Calculated properties

[r²SCAN] KLi2Sb (No. 59): cell volume per atom = 27 Å3/atom
[AM05] nickel monosilicide (No. 59): cell volume per atom = 11 Å3/atom [measured: NiSi (Pnma): volume = 12.09 Å³/atom (diffraction)]
[OFR2] Ni5Al3 (No. 65), +2% equibiaxial strain in (010): cell volume per atom = 11 Å3/atom
[PET-OMat-S (machine-learned potential)] Ga5P4As (No. 160): cell volume per atom = 21 Å3/atom
[SCAN+rVV10] BaPdGe3 (No. 42): cell volume per atom = 21 Å3/atom
[LDA] Pb4SnS3Se2 (No. 44): cell volume per atom = 26 Å3/atom
[PET-OMAD-S (machine-learned potential)] CuNb2S5O (No. 1), uniaxial strain ε = +4.5% along [010]: cell volume per atom = 21 Å3/atom
[SCAN+rVV10] Y2MoO2 (No. 139) (remark: not the ground state): cell volume per atom = 19 Å3/atom